Calculated properties

[DFT-HSE06] HfZr2N4 (Cm): calculated band gap Eg = 1.78 eV
[DFT-r2SCAN] SnRh6Mo (P4/mmm): formation energy per atom = -0.29 eV/atom
[DFT-HSE06] InLiCs2Cl6 (P-3m1), +0.75% uniaxial strain along [1-100]: lowest ω_opt(Γ) (< 0 if imaginary) = 29.20 cm-1
[DFT-r2SCAN] Cu2La2I (P-6m2) (remark: doubtful: two programs disagree under PBEsol): intraband plasma frequency ωp (E ∥ c) = 0.736 eV, bulk resistivity × MFP, c direction = 265.6 10⁻¹⁶ Ω m²
[MS0] Pt2OsV (P4/mmm): calculated band gap Eg = 0.00 eV
[WC] Rh5Ti (Cmmm), +2% uniaxial strain along [001]: density of states N(E) averaged over approximately EF ± 0.2 eV = 1.111 states/eV per atom
[DFT-PBEsol] Ta6C3N (R3): resistivity ρ at 300 K = 67.5 micro-ohm cm
[PET-OMAD-S (machine-learned potential)] Pb2SnSiAs4 (I-4), on the lattice of Cd2SnSiAs4: lowest ω_opt(Γ) (< 0 if imaginary) = -65.54 cm-1
[rev-vdW-DF2] In3SbTe2 (Immm), at 2 GPa (remark: without LO-TO splitting): highest-frequency Γ mode without LO–TO splitting = 132 cm-1
[HISS] Bi2Ag2SeTe3 (C2/m): calculated band gap Eg = 0.65 eV
[PBEsol+SOC] rhombohedral LaFeO3 (R-3c), -1% uniaxial strain along [0001]: density of states N(E) averaged over approximately EF ± 0.2 eV = 0.609 states/eV per atom, maximum local spin moment = 3.133 Bohr magnetons, maximum magnitude of the site-projected orbital moment = 0.061 Bohr magnetons [experimental value: unstrained LaFeO3 (Pnma): ordered moment 4.65 μB (for Fe, 43 K, neutron powder diffraction)]
[DFT-r2SCAN] AlNbTi (Imm2): a-axis lattice constant = 3.010 angstrom, lattice constant b = 3.753 angstrom, lattice parameter c = 8.984 angstrom, ρ = 5.490 g/cm^3, nearest-neighbor distance averaged over all atoms = 2.826 angstrom
[DFT-HSE06] PtSn2HfS8 (C2/m), -3% biaxial strain in the (100) plane: calculated band gap Eg = 1.49 eV
[GW (G₀W₀@HSE06)] Hg4PbSe4Te (I-4m2), on the lattice of CdHg4Se4Te: calculated band gap Eg = 0.57 eV
[DFT-r2SCAN] GaNbY (P4/nmm), on the lattice of YNbSi: calculated band gap Eg = 0.00 eV
[HISS] Zn4YBa (Immm) (remark: doubtful: it relaxed to a cell whose proportions differ from the given one's by over 8%): lowest ω_opt(Γ) (< 0 if imaginary) = -60.49 cm-1
[DFT-r2SCAN] AgCs2As (Cmcm), +3% biaxial strain in the (001) plane: a-axis lattice constant = 11.51 angstrom, lattice constant b = 8.431 angstrom, lattice parameter c = 6.299 angstrom, ρ = 4.874 g/cm^3, nearest-neighbor distance averaged over all atoms = 3.184 angstrom, shortest Ag–X distance (X in the first shell) = 2.550 angstrom
[vdW-DF-cx] ZnCdHf (P4/nmm), on the lattice of HfAgZn: density of states N(E) averaged over approximately EF ± 0.2 eV = 0.564 states/eV per atom
[BLYP] PoAlGaTe4 (I-4): electron band mass = 0.24 m₀
[DFT-HSE06] BiP3 (R3): calculated band gap Eg = 1.14 eV
[DFT-PBEsol] Tl2Li2STe3 (C2), +1% biaxial strain in the (001) plane (remark: without LO-TO splitting): highest-frequency Γ mode without LO–TO splitting = 383 cm-1
[DFT-PBEsol] NbPt2 (Immm), +3% uniaxial strain along [010], other dimensions held: density of states N(E) averaged over approximately EF ± 0.2 eV = 0.545 states/eV per atom, average vF = 6.241 10⁵ m/s, ΔE vs. the undeformed cell = 16.74 meV atom⁻¹, applied uniaxial stress (σ > 0 for tension) = 11.13 GPa
[MACE-MPA-0 (machine-learned potential)] Hg2Cd2MgSe5 (I-4m2), -1.2% uniaxial strain along [110]: lowest ω_opt(Γ) (< 0 if imaginary) = 16.54 cm-1
[HISS+SOC] HfCa6Se2S6 (Fm-3m): calculated band gap Eg = 3.63 eV